formula, symmetry, case, theory, calculated VBM–CBM gap [eV], experiment
C5H5ClIN, P21/m, "-2.25% uniaxial strain along [001], other dimensions held", HSE06+D3, 3.10, -
B1 chromium monocarbide, -, "-3% biaxial strain in the (001) plane, other dimensions held", WC, 0.00, -
NaGaAsH, P63mc, on the lattice of NaGaPH, HSE, 2.22, -
Bi2Se2Te, R3m, +3% biaxial strain in the (0001) plane, rev-vdW-DF2, 0.17, "unstrained Bi2Se2Te (alloy, R-3m): band gap 0.25 eV (ARPES at 10-80 K)"
NaCrTe2, P-3m1, -, r²SCAN, 0.34, -
La3CuPbS7, P63, -, HSE, 1.83, -
C12H12N2Te2, P-1, -, rVV10, 1.11, -
KBa2BiO5, Immm, -0.5% biaxial strain in the (010) plane, LAK, 1.94, -
C2H8BrNOGe, P-1, at 4.5 GPa, r2SCAN+D3(BJ), 4.04, -
In2CS, P-4m2, -, GGA-PBEsol, 0.43, -
HfV2C, Cmcm, -, r²SCAN, 0.00, -
FePd4Ni4, C2/m, -2% biaxial strain in the (100) plane, HSE, 0.00, -
Rb3TcO4, I-42m, -, HSE, 2.26, -
MgPt5Sn, P4/mmm, -, rVV10, 0.00, -
Hf3ZrBi2As2, P3m1, -, optB88-vdW, 0.00, -
Ti3Au2In, P4/mmm, at 4 GPa, r2SCAN-L, 0.00, -
wurtzite-kesterite CZSiS, -, -1.5% uniaxial strain along [100], SCAN, 2.14, "unstrained Cu2ZnSiS4 (α, orthorhombic): band gap 3.25 eV"
iron digermanide (FeGe2), P42/mnm, -, PBEsol+DMFT, 0.00, "FeGe2 (I4/mcm): band gap 0 eV (metallic, no gap)"
Pb3MgS4, P4/mmm, +3% biaxial strain in the (001) plane, HLE16, 1.52, -
niobium(IV) oxide (NbO2), P21/c, -, HSE, 1.25, NbO2 (I41/a): band gap 0.88 eV
Ba3W2O9, R-3m, at 1.5 GPa, HSE, 4.18, -
Sn4SeS5Te2, P1, -, HSE06+D3(BJ), 0.43, -
YScZr6Cu4, I4mm, -, r2SCAN+SOC, 0.00, -
hafnium titanate (HfTiO4), P-421m, +1.6% biaxial strain in the (001) plane, AM05, 2.36, "HfTiO4 (orthorhombic, Pbcn): optical gap 3.42 eV (nanostructure, nanocrystalline sputtered film, allowed indirect transition, optical transmission)"
PtCu3Al6, P3m1, -, vdW-DF-C09, 0.00, -
Sr2IrRhZn4, Amm2, -, HSE, 0.00, -
Ti2TaVN2, P4mm, "-1.5% biaxial strain in the (100) plane, other dimensions held", PBEsol+DMFT, 0.00, -
In2O, Imma, -, LAK, 0.00, -
Hg2Be3Se3Te2, Cm, +1% uniaxial strain along [010], TASK, 1.39, -
Pt2CoPdNi4Si4, Fmm2, -, HSE, 0.00, -
Cd5ZnS3Se3, P3m1, -, HSE06@PBE, 1.52, -
CuAl6, C2/m, at 5 GPa, HSE, 0.00, -